Computed values

Within r²SCAN, NaGa2H7 (space group C2/c) is found to have a V/N of 15.2 Å3/atom.

Co1 Pt2 Zn1 (space group P4/mmm, #123) was studied in r²SCAN, where its V/N equals 13.9 Å3/atom.

Br1 H5 O2 (space group C2/m, #12) was studied in r2SCAN+rVV10, where its V/N equals 10.5 Å3/atom.

As2 Na5 Rb1 (space group P-3m1, #164) was studied in r2SCAN+rVV10, where its V/N equals 27.0 Å3/atom.

Cu1 Ir1 S4 (space group P2<sub>1</sub>/c, #14) was studied in r²SCAN, where its V/N equals 15.8 Å3/atom.

Ba8 Fe1 La1 (space group P-3m1, #164) was studied in GGA-PBEsol, where its V/N equals 48.7 Å3/atom.

F8 Fe3 Na2 (space group R-3m, #166) was studied in r2SCAN+U, where its V/N equals 13.6 Å3/atom.

Within r2SCAN+rVV10, Br2 Co1 Y2 (space group P2<sub>1</sub>/m, #11) is found to have a V/N of 27.2 Å3/atom.

Au7 Cs1 Rb2 (space group Amm2, #38) was studied in r²SCAN, where its V/N equals 28.0 Å3/atom.

Within r²SCAN, Cl1 Fe3 O6 Sr2 (space group P-42<sub>1</sub>m, #113) is found to have a V/N of 18.7 Å3/atom.

Mn1 O3 Pb1 (space group Fd-3m, #227) was studied in r²SCAN, where its V/N equals 12.3 Å3/atom.

Within r²SCAN, Cl12 Cu4 La1 (space group Im-3, #204) is found to have a V/N of 22.2 Å3/atom.

Ga1 O6 Os1 Sr2 (space group P4/mmm, #123) was studied in r²SCAN, where its V/N equals 12.0 Å3/atom.

Cl4 Cr1 Tl2 (space group Cmce, #64) was studied in r2SCAN+rVV10, where its V/N equals 27.2 Å3/atom.

Pt2 Te3 (space group P-3m1, #164) was studied in optB86b-vdW, where its V/N equals 28.4 Å3/atom. In the lab, Pt2 Te3 (R-3m) shows a volume of 23.54 Å³/atom (diffraction).

Ca1 F4 Sr1 (space group Pnma, #62) was studied in r²SCAN, where its V/N equals 13.8 Å3/atom.

Fe4 Ir1 P1 (space group P-3m1, #164) was studied in r²SCAN, where its V/N equals 12.0 Å3/atom.

Cs1 Gd1 O5 Rb6 (space group R3, #146) was studied in GGA-PBE, where its V/N equals 28.5 Å3/atom.

MnPd2Sn3 (space group P-4m2) was studied in r²SCAN, where its V/N equals 21.3 Å3/atom.

Within r2SCANh, tetragonal AgTaO<sub>3</sub> is found to have a V/N of 12.1 Å3/atom. When AgTaO3 (R3c) is measured, the volume is 12.10 Å³/atom (diffraction).

Within GGA-PBE, Cr1 Na1 Se2 (space group Fd-3m, #227) is found to have a V/N of 20.7 Å3/atom. Measurements on Cr1 Na1 Se2 (R-3m) find a volume of 20.34 Å³/atom (4 K, diffraction).

Within r2SCAN+rVV10, Mn2 S3 V1 (space group P6<sub>3</sub>/mcm, #193) is found to have a V/N of 16.5 Å3/atom.

Ni8 Te3 (space group P-3m1, #164) was studied in r2SCAN+rVV10, where its V/N equals 15.0 Å3/atom.

Ca1 Ni2 Sb2 Zr1 (space group P-4m2, #115) was studied in GGA-PBE, where its V/N equals 20.5 Å3/atom.

Ba1 Ca3 Cu2 (space group Pm, #6) was studied in r²SCAN, where its V/N equals 33.9 Å3/atom.

Within r2SCAN+rVV10, Ag1 Cr1 Te2 (space group R3m, #160) is found to have a V/N of 25.8 Å3/atom.

Within r²SCAN, K2 Ni3 S4 (space group Fddd, #70) is found to have a V/N of 20.8 Å3/atom. As measured, it has a volume of 20.80 Å³/atom (diffraction).

Within r²SCAN, B3 F1 O4 (space group Pna2<sub>1</sub>, #33) is found to have a V/N of 7.8 Å3/atom.

Bi1 Br6 Y1 (space group C2/m, #12) was studied in r2SCAN+D4, where its V/N equals 35.8 Å3/atom.

Within r²SCAN, KCuFeSe2 (space group P21/c) is found to have a V/N of 21.9 Å3/atom.

Within r²SCAN, Ca6PtCd3 (space group Immm) is found to have a V/N of 29.9 Å3/atom.

Cr2 Se3 Te1 Zn1 (space group Imm2, #44) was studied in r²SCAN, where its V/N equals 22.1 Å3/atom.